DFT-PBE run on manganese metagermanate (MnGeO₃) in R3, fixed MnSnO₃ cell (remark: doubtful) finished: density of states within about 0.2 eV of the Fermi level = 0.193 states/eV per atom
RPBE run on Ru in Fm-3m finished: density of states within about 0.2 eV of the Fermi level = 1.135 states/eV per atom, mean Fermi velocity = 6.542 10⁵ m/s, shear modulus (Hill average) = 182.7 GPa, Young's modulus (Hill average) = 453.2 GPa, elastic constant C11 = 453.4 GPa, elastic constant C12 = 209.8 GPa [observed: Ru (P63/mmc): shear modulus 172 GPa; Ru (hcp, P63/mmc): Young's modulus 432 GPa]
rSCAN run on VPtNi in Imm2 finished: density of states within about 0.2 eV of the Fermi level = 0.803 states/eV per atom, mean Fermi velocity = 3.629 10⁵ m/s
DFT-PBEsol run on TiMoH in Amm2, -2.4% biaxial strain in the (001) plane, other dimensions held finished: density of states within about 0.2 eV of the Fermi level = 0.630 states/eV per atom, mean Fermi velocity = 4.356 10⁵ m/s, energy relative to the unstrained cell = 20.27 meV/atom, mean in-plane stress, positive in tension = -12.38 GPa
DFT-PBEsol run on cobalt monophosphide (CoP) in P6₃/mmc finished: density of states within about 0.2 eV of the Fermi level = 0.541 states/eV per atom, mean Fermi velocity = 5.199 10⁵ m/s
DFT-PBE run on HfSSe in P6₃mc, fixed MoSSe cell finished: density of states within about 0.2 eV of the Fermi level = 0.572 states/eV per atom
DFT (LDA) run on Ta₃MoO₆ in R3 finished: density of states within about 0.2 eV of the Fermi level = 0.537 states/eV per atom
DFT-PBEsol run on Au₂AgIn in Pmm2, shear strain of +2.4% between the [001] and [100] directions finished: density of states within about 0.2 eV of the Fermi level = 0.261 states/eV per atom, mean Fermi velocity = 11.46 10⁵ m/s, energy relative to the unstrained cell = 1.082 meV/atom, shear stress = 0.917 GPa
DFT-PBEsol run on ZrNiAuIn in P4mm finished: density of states within about 0.2 eV of the Fermi level = 0.439 states/eV per atom, mean Fermi velocity = 5.390 10⁵ m/s
rev-vdW-DF2 run on WReS4 in P-6m2 finished: density of states within about 0.2 eV of the Fermi level = 0.575 states/eV per atom, spin polarisation near the Fermi level = 12.07 %, largest spin moment on one atom = 0.314 μB
revPBE run on TaTiN2 in P4/mmm, +2.4% biaxial strain in the (001) plane, other dimensions held finished: density of states within about 0.2 eV of the Fermi level = 0.477 states/eV per atom, mean Fermi velocity = 7.862 10⁵ m/s, energy relative to the unstrained cell = 25.16 meV/atom, mean in-plane stress, positive in tension = 15.70 GPa
DFT-PBEsol run on TaVMoSi₆ in P2, -1.2% equibiaxial strain in (001) finished: density of states within about 0.2 eV of the Fermi level = 0.378 states/eV per atom
DFT-PBE run on ZrNbCSi in R3m, fixed TiNbCSi cell finished: density of states within about 0.2 eV of the Fermi level = 0.585 states/eV per atom, mean Fermi velocity = 4.250 10⁵ m/s
rSCAN run on Pt₃Cd₃Pb₂ in Pmm2 (remark: doubtful) finished: density of states within about 0.2 eV of the Fermi level = 0.336 states/eV per atom
DFT (r2SCAN) run on PbGeH₈ in Amm2 finished: density of states within about 0.2 eV of the Fermi level = 0.174 states/eV per atom
vdW-DF-C09 run on NbVNi₆ in C2/m, -1% [001] uniaxial strain finished: density of states within about 0.2 eV of the Fermi level = 0.535 states/eV per atom, energy relative to the unstrained cell = 0.582 meV/atom, uniaxial stress, positive in tension = -1.554 GPa
optB88-vdW run on iron arsenide (FeAs) in F-43m finished: density of states within about 0.2 eV of the Fermi level = 0.872 states/eV per atom, mean Fermi velocity = 3.299 10⁵ m/s
MS2 run on Ni₂AgSn in Fm-3m, -1.5% [111] uniaxial strain finished: density of states within about 0.2 eV of the Fermi level = 0.523 states/eV per atom, mean Fermi velocity = 6.675 10⁵ m/s
DFT (LDA) run on zirconium monosilicide (ZrSi) in Cmmm, fixed TiSi cell finished: density of states within about 0.2 eV of the Fermi level = 0.342 states/eV per atom
WC run on Ag₃In₄ in I4/mmm finished: density of states within about 0.2 eV of the Fermi level = 0.355 states/eV per atom
DFT-PBE run on L21 AuCuZn₂, -2% [111] uniaxial strain finished: density of states within about 0.2 eV of the Fermi level = 0.242 states/eV per atom, mean Fermi velocity = 13.67 10⁵ m/s
PW91 run on Pt₂Si₃ in P-3m1 finished: density of states within about 0.2 eV of the Fermi level = 0.432 states/eV per atom
WC run on LaFeO3 in R-3c, at 8 GPa finished: density of states within about 0.2 eV of the Fermi level = 0.538 states/eV per atom, spin polarisation near the Fermi level = -66.74 %, largest spin moment on one atom = 2.329 μB [observed: LaFeO3 (Pnma) at ambient pressure: ordered moment 3.77 μB (powder, for Fe, time-of-flight neutron diffraction)]
PBE+SOC run on fluorite-type AuGa₂ finished: density of states within about 0.2 eV of the Fermi level = 0.334 states/eV per atom, mean Fermi velocity = 10.67 10⁵ m/s